monoclinic Cl1 In1 S4 Sb2 [#12], using the r2SCAN-rVV10 relaxed structure / HSE06 with spin-orbit coupling / theoretical band gap: 2.14 eV; vs observed: band gap = 1.8 eV (UV-vis diffuse reflectance)
wurtzite CdSe [#186] / PBEsol / elastic constant C33: 82.0 GPa / elastic constant C44: 12.9 GPa / elastic constant C66: 14.3 GPa; vs observed: C33 = 83.6 GPa (hexagonal), C44 = 13.4 GPa, C66 = 14.3 GPa (hexagonal, 298 K, ultrasound)
CeN [Fm-3m] / vdW-DF3-opt2 / lattice constant a: 5.027 Å; vs observed: a = 5.011 Å (NaCl type)
half-Heusler TiNiSn / PBE+D3 / lattice constant a: 5.880 Å; vs observed: a = 5.93 Å (half-Heusler, powder)
alpha-PbAlO(BO3) / r2SCAN+D4 / isotropic shear modulus: 55.1 GPa / isotropic Young's modulus: 137 GPa / isotropic Poisson's ratio: 0.248 / elastic constant C11: 92.8 GPa / elastic constant C12: 39.1 GPa / elastic constant C13: 90.2 GPa
pyrite FeS2 / optB88-vdW / volume: 13.3 Å³/atom; vs observed: volume = 13.25 Å³/atom (295 K, diffraction)
PdCrO2 delafossite / r2SCAN / isotropic shear modulus: 73.4 GPa / isotropic Young's modulus: 195 GPa / isotropic Poisson's ratio: 0.330 / elastic constant C11: 262 GPa / elastic constant C13: 136 GPa / elastic constant C33: 545 GPa
filled skutterudite PrFe4P12 / PBEsol / bulk modulus: 174 GPa